Within r²SCAN, the V_As× defect in chalcopyrite ZnGeAs₂ (I4̄2d, #122) (32-atom cell) is found to have a mean outward shift of the defect site's first shell of neighbours of 0.040 Å and a largest shift of a host atom of 0.415 Å. the tetragonal Ge₂Si₅C (100) surface (I4̄, #82) (5.3 Å film) was studied in SCAN, where its ionization energy equals 5.07 eV. Within r²SCAN, a neutral Mo vacancy in MoB4 (Immm) (40-atom cell, B-rich) is found to have a formation energy of 4.16 eV. Within PBEsol, the (100) surface of BaPtSi3 (I4mm) (6.6 Å film) is found to have a mean distance to the nearest neighbour of 2.600 Å, a distance between the film's outermost nuclei of 4.680 Å and a shortest distance between two atoms of 2.372 Å. Within HSE06@PBE, the monoclinic TaAlO₄ (001) surface (P2/c, #13) (9.8 Å film) is found to have an electron affinity of 3.15 eV. The N_B defect (site 1 of 2) in hexagonal Sc₃YB₈ (P6/mmm, #191) (1 in 16) was studied in LAK (remark: doubtful: it includes the strain energy of another functional's geometry), where its substitution energy equals 1.00 eV. Within PET-OMat-S (machine-learned potential), the monoclinic Al₂NiPt (100) surface (P2₁, #4) (4.7 Å film) is found to have a surface energy of 1.50 J/m2. The V_C× defect (site 1 of 2) in graphite (C) (P6₃/mmc, #194) (under +3% of biaxial strain in the (0001) plane, 48-atom cell) was studied in PBEsol (remark: doubtful: the moment doesn't fit the electron count, so bands are partly filled on this k-mesh), where its net spin moment of the cell equals 2.362 μB and its largest spin moment on one atom equals 0.212 μB. Within r²SCAN, the B_Si defect (site 1 of 2) in tetragonal ordered Sn₀.₁Si₀.₄Ge₀.₅ (I4̄m2, #119) (1 in 12) is found to have a calculated widest gap near the Fermi level of 0.280 eV and a calculated gap between filled and empty levels of 0.000 eV. Within LDA, tetragonal NbKO₃ (P4mm, #99) is found to have a volume of 12.4 Å³/atom. When it is measured, the volume is 12.98 Å³/atom (diffraction). monoclinic Al₂Sc₂SiO₈ (C2/m, #12) was studied in PBEsol, where its formation energy equals -3.08 eV/atom. A sheet of gray As (R-3m) (4 layers) was studied in PBEsol+D3(BJ) (remark: doubtful), where its work function equals 4.38 eV. As measured, As (R-3m) has a work function of 3.75 eV (polycrystal, not well substantiated, photoelectric). the orthorhombic ordered Hf₀.₅Zr₀.₅O₂ (010) surface (Pmmn, #59) (3.6 Å film) was studied in PBEsol, where its surface energy equals 0.97 J/m2. Within GW (G₀W₀@PBE), AlBN2 (P-4m2) is found to have a calculated band gap of 4.58 eV. Within PBE, PbSnCl4 (Pmn21) is found to have a lattice constant a of 4.463 Å, a lattice constant b of 7.929 Å, a density of 4.502 g/cm³, a mean distance to the nearest neighbour of 2.765 Å and a mean distance from Sn to its 7 nearest neighbours of 3.026 Å. The Cu_Cd defect (site 2 of 5) in trigonal ZnCd₅S₅Se (P3m1, #156) (1 in 20) was studied in PBE (remark: doubtful: the moment doesn't fit the electron count, so bands are partly filled on this k-mesh), where its net spin moment of the cell equals 0.556 μB and its largest spin moment on one atom equals 0.215 μB. Within r2SCAN+rVV10, a sheet of Sb4SSe2Te3 (remark: doubtful) is found to have an ionization energy of 5.38 eV. the zinc-blende ZnS (110) surface (F4̄3m, #216) (9.5 Å film) was studied in LDA (remark: doubtful: it includes the strain energy of another functional's geometry), where its surface energy equals 0.65 J/m2. Within PBE, rhombohedral CdGePAs (R3m, #160) is found to have a density of states within about 0.2 eV of the Fermi level of 0.185 states/eV per atom. Within PBE, Cd2Zn3S5 (R3m) is found to have a volume of 22.5 Å³/atom. A (110) thin film of GaFe₃ (about 8 Å thick, with Ru for the outermost Fe) was studied in revPBE, where its density of states within about 0.2 eV of the Fermi level equals 0.963 states/eV per atom, its spin polarisation near the Fermi level equals -1.89 % and its largest spin moment on one atom equals 2.318 μB. the trigonal Al₂CS (112̄0) surface (P3m1, #156) (6.9 Å film) was studied in r²SCAN, where its ionization energy equals 5.04 eV. Within MACE-MPA-0 (machine-learned potential), rhombohedral Al₂BiScO₆ (R3, #146) is found to have a transverse speed of sound in a polycrystal of 3.723 km/s and an elastic Debye temperature of 557.1 K. Within LDA, monoclinic GaInCd₃GeO₈ (Cm, #8) is found to have a formation energy of -1.64 eV/atom.